Computed values

Q: What does HSE06+D3 give for Zr4N4BrClI2 (Fmm2)?
A: The average distance from Cl to its 2 nearest neighbors is 2.631 Å.

Task: estimate the DFT (LDA) result for SnS (P21/m).
Answer: V/N 22.8 Å3/atom
In experiments on SnS (Pnma), the volume is 24.19 Å³/atom (diffraction).

Task: estimate the DFT-r2SCAN result for a (001)-oriented surface of ZrHg3Se2Br6 (P21/c) (t_film = 13.5 Å).
Answer: ionization potential 6.17 eV

Q: What does DFT-HSE06 give for a two-dimensional (2D) nanosheet of Au2SnF8?
A: The calculated largest gap near EF is 3.326 eV and the calculated E_LUMO − E_HOMO is 3.326 eV.

Q: What does DFT (LDA) give for a tellurium-on-sulfur substitution in SnRhS (P-1) (substituted fraction x = 1/12) (remark: doubtful: it includes the strain energy of another functional's geometry)?
A: The substitutional energy is 1.04 eV.

Q: What does DFT-HSE06 give for TaCs2F2Br4 (C2/m)?
A: The D(E) averaged from about 0.4 eV below to about 0.4 eV above EF is 0.293 states/eV per atom.

Task: estimate the DFT-PBEsol result for a (0001)-oriented surface of β-U2N3 (t_film = 11.3 Å).
Answer: calculated energy gap 0.00 eV

Q: What does DFT-PBEsol give for Al3AgNiCo (I4/mmm)?
A: The bulk modulus is 147 GPa.

Q: What does DFT-r2SCAN give for the (110) surface of LaYRuPd (F-43m) (4.9 Å film)?
A: The D(E) averaged from about 0.2 eV below to about 0.2 eV above EF is 0.561 states/eV per atom.

Task: estimate the DFT-r2SCAN result for a (11-20)-oriented surface of Gd2CCl (R-3m) (t_film = 3.6 Å).
Answer: largest on-site spin moment 6.995 μB

Task: estimate the DFT-HSE06 result for AuAg2In (I-4m2).
Answer: D(E) averaged from about 0.2 eV below to about 0.2 eV above EF 0.242 states/eV per atom and average Fermi velocity 15.25 10⁵ m/s

Task: estimate the DFT-r2SCAN result for neutral antisite calcium on the magnesium sublattice in La2MgCa (P4mm) (32 atoms per supercell).
Answer: average nearest-neighbor outward relaxation at the defect site 0.072 Å and maximum atomic displacement in the host lattice 0.208 Å

Task: estimate the DFT-PBEsol result for a (010)-oriented surface of CdMgSeTe (Cc) (t_film = 13.2 Å).
Answer: ionization potential 5.78 eV

Task: estimate the HISS result for a (001)-oriented surface of MnCuSrTe3 (P21/m) (t_film = 9.0 Å).
Answer: calculated energy gap 0.00 eV

Q: What does DFT-PBEsol give for Al6Cu3Ni2Co (Cmmm)?
A: The bulk modulus is 155 GPa.

Q: What does MACE-MPA-0 (machine-learned potential) give for a silver-on-titanium substitution (site 1 of 8) in TaTi2 (P21/m) (substituted fraction x = 1/32)?
A: The substitutional energy is 0.19 eV.